DFT results

ordered AlP0.5As0.5 (space group Pmn2_1, orthorhombic), (110) surface, film thickness 3.4 Å | PBEsol | calculated energy gap: 2.58 eV
Zn2CdTe3 (space group P3m1, trigonal) | PBE+D3 | calculated energy gap: 1.01 eV
NbNaSeS (space group P-6m2, hexagonal), (11-20) surface, film thickness 8.5 Å | PBE | calculated energy gap: 0.15 eV
AlInGaSe2S (space group Cm) | LDA | calculated energy gap: 0.98 eV
Bi2O2Se (bismuth oxyselenide) (space group I4/mmm, tetragonal), (101) surface, film thickness 3.7 Å | PBE+D3(BJ) | calculated energy gap: 1.64 eV
HfGeO4 (hafnium germanate) (space group Cmmm, orthorhombic), (010) surface, film thickness 10.0 Å | PBE (remark: doubtful) | calculated energy gap: 0.87 eV
TiS (titanium monosulfide) (space group P6_3/mmc, hexagonal), (10-10) surface, film thickness 11.3 Å | revPBE | calculated energy gap: 0.00 eV
ordered BaZr0.5Ti0.5O3 (space group Amm2, orthorhombic) | r2SCAN | calculated energy gap: 3.15 eV [observed: BaZr0.5Ti0.5O3 (alloy, Pm-3m): band gap = 3.3 eV (diffuse reflectance)]